Computed values

## NiCuIn [P3m1]
PW91 results
volume per atom: 15 Å3/atom

## AlSb
GGA-PBE results
volume per atom: 30 Å3/atom
observed: volume = 28.86 Å³/atom (diffraction)